Task: estimate the HSE06+D3 result for a sheet of ZnSbI (Cmcm) (1 layer).
Answer: calculated band gap 1.43 eV

Task: estimate the PBEsol result for the NbMo2(10-10) surface (P-3m1) (t_film = 3.9 Å).
Answer: calculated band gap 0.00 eV

Q: What does r²SCAN give for the (11-20) surface of Ti2RhN (R-3m) (5.8 Å film)?
A: The calculated band gap is 0.00 eV.

Q: What does HISS give for BaPtSi3 (I4mm)?
A: The calculated band gap is 0.00 eV.
In experiments on it, the band gap is 0 eV (a metal, no gap).